Simulation summary

According to r²SCAN+D3(BJ), Bi2OSe2 (P4/nmm, tetragonal) has a volume of 24 A^3/atom.
At the HSE06 level, Cs3CoBr5 (I4/mcm, tetragonal) shows a computed band gap of 4.1 eV.
At the PBEsol level, wurtzite GaP (P63mc) shows a volume of 20 A^3/atom. As measured, GaP (F-43m) has a volume of 20.24 Å³/atom (diffraction).
At the SevenNet-0 (machine-learned potential) level, ordered Rb0.5K0.5Re2As2 (C2/m, monoclinic) (biaxial ε_∥ = +1.5%, (010) plane) (remark: doubtful: it relaxed to a cell whose proportions differ from the given one's by over 8%) shows a volume of 24 A^3/atom.
At the PBE level, SbO2Br (P4/mmm, tetragonal) shows a crystal density of 4.696 g/cm3, an average distance from each atom to its closest neighbor of 2.141 angstrom, a unit-cell parameter a of 3.881 angstrom and a length of lattice vector c of 5.485 angstrom.
At the PBEsol level, Sn2SSe (P4/mmm) (on the lattice of Cd2SSe) shows a Voigt–Reuss–Hill shear modulus of 27.13 GPa, a polycrystalline Young's modulus (Hill) of 75.34 GPa, an elastic constant C11 of 154.8 GPa, an elastic constant C12 of 152.3 GPa, an elastic constant C13 of 29.67 GPa and an elastic constant C33 of 280.3 GPa.
At the revPBE level, ordered CdAl1.5Ga0.5S4 (C2, monoclinic) (+4.5% biaxial (010) strain at constant perpendicular cell length) shows a computed band gap of 2.2 eV.
At the LDA level, lead metagermanate (Cm, monoclinic) (uniaxially strained by +1% along [100]) shows a volume of 14 A^3/atom. As measured, unstrained PbGeO3 (R-3) has a volume of 17.08 Å³/atom (293 K, diffraction).
According to PBE, Sc3Al2N5 (C2/m) has a lowest ω_opt(Γ) (< 0 if imaginary) of 88.99 1/cm and a mean electronic dielectric constant ε_∞ of 8.612.
According to PBE, NbZr2O6 (Immm, orthorhombic) has a volume of 11 A^3/atom.
According to PBEsol, YSc2InN4 (Pmm2) (+2% biaxial strain in the (001) plane) has a volume of 13 A^3/atom.
According to PBEsol, GaAlN2 (P3m1) has a Debye temperature from elastic constants of 728.9 K.
At the MS2 level, RhCuAl2 (P4/mmm, tetragonal) shows a D(E) averaged from about 0.2 eV below to about 0.2 eV above E_F of 0.296 states/eV per atom and a mean Fermi velocity ⟨v_F⟩ of 7.294 10⁵ m/s.
At the r2SCAN level, VSnS4 (P-3m1, trigonal) shows a total magnetic moment per atom of 0.2 Bohr magnetons per atom.
At the PET-MAD-S 1.6 (machine-learned potential) level, ordered Ge0.25Si0.75O2 (C2/m, monoclinic) (biaxial ε_∥ = +1.5%, (100) plane) shows a total energy per atom referenced to zero strain of 6.390 meV atom⁻¹ and a mean biaxial stress (tension positive) of 8.265 GPa.
At the mBJ level, beta-silicon nitride (+1.5% biaxial (0001) strain at constant perpendicular cell length) shows a computed band gap of 5.5 eV. Experimentally, unstrained Si3N4 (amorphous) has a band gap of 5.0 eV (298 K).
According to MACE-MPA-0 (machine-learned potential), IrNi3Si8 (P4/mmm) (remark: without LO-TO splitting) has a highest Γ-point phonon frequency of 338 1/cm.
According to MACE-MPA-0 (machine-learned potential), Al2NP (P3m1, trigonal) has an elastic constant C44 of 53.90 GPa, an isotropic Poisson ratio (VRH) of 0.300, an empirically predicted hardness H_V of 8.209 GPa, a polycrystalline longitudinal elastic wave velocity v_l of 8.394 km/s, a polycrystalline shear wave velocity of 4.485 km/s and a Debye temperature from elastic constants of 602.2 K.
According to PBE+D3, CdHgZnTe3 (P3m1, trigonal) (remark: doubtful: it includes the strain energy of another functional's geometry) has an E_form of -0.3 eV per atom.
At the LDA level, MnVTe4 (P-6m2, hexagonal) shows a total magnetic moment per atom of 0.6 Bohr magnetons per atom.
At the PET-OMat-S (machine-learned potential) level, FeMoPPb (Pm, monoclinic) shows a volume of 17 A^3/atom.
At the SCAN level, TiV4C3 (P6_3/mmc, hexagonal) (pressure: 5 GPa) shows a D(E) averaged from about 0.4 eV below to about 0.4 eV above E_F of 0.676 states/eV per atom.
At the HSE06@PBE level, lanthanum yttrium oxide (P3m1, trigonal) (remark: doubtful) shows a computed band gap of 5.9 eV.
According to PBE, TaNbN (P3m1) (on the lattice of TaNbC) has a D(E) averaged from about 0.2 eV below to about 0.2 eV above E_F of 0.442 states/eV per atom, a mean Fermi velocity ⟨v_F⟩ of 5.810 10⁵ m/s, a direction-averaged ω_p of 5.729 eV, an intraband plasma frequency ω_p (E ∥ ab) of 5.363 eV, an intraband plasma frequency ω_p (E ∥ c) of 6.399 eV and an ab-plane ρ × λ of 11.18 10⁻¹⁶ Ω m².